Calculated properties

| crystal | space group | case | functional | volume per atom [A^3/atom] | measured |
|---|---|---|---|---|---|
| Ca-La-Os compound Ca3La2Os | P4/mmm, No. 123 | - | r2SCAN | 35.7 | - |
| CuMgNi3O5 | C2 | - | r2SCAN | 9.2 | - |
| RuOsP8 | P21 | - | r2SCAN | 15.8 | - |
| La-Zn compound LaZn3 | Cmcm, No. 63 | - | PBE | 20.6 | - |
| manganese chromium oxide MnCr2O6 | P2_1/c, No. 14 | - | r²SCAN+U | 9.4 | - |
| Ta2Ir5Cu | P4/mmm | - | PBE | 14.9 | - |
| lutetium magnesium titanium oxide Lu2MgTiO6 | P2_1/c, No. 14 | - | r2SCAN | 10.9 | - |
| thallium silver telluride TlAg3Te2 | Pm, No. 6 | - | PBE | 30.3 | - |
| cobalt neptunium telluride CoNpTe | F-43m, No. 216 | - | r²SCAN+rVV10 | 20.9 | - |
| scandium zinc silicide ScZnSi | I-4m2, No. 119 | ISPIN = 1 | r2SCAN | 17.5 | - |
| rubidium magnesium manganese antimonide RbMgMnSb2 | P4_222, No. 93 | - | r2SCAN | 31.7 | - |
| Hg4CdSeS4 | C2, No. 5 | - | r2SCAN | 25.2 | - |
| Os-Al compound Os2Al | I4/mmm, No. 139 | - | r2SCAN | 13.7 | - |
| lead iodide | I4_1/amd, No. 141 | - | PBE | 49.6 | PbI2 (R-3m): volume 41.84 Å³/atom (diffraction) |
| Sr2NiO2Br2 | I4/mmm, No. 139 | - | r²SCAN+U+rVV10 | 19.2 | - |
| potassium indium iridium oxide K3InIr2O9 | P-3m1, No. 164 | - | r2SCAN | 12.7 | - |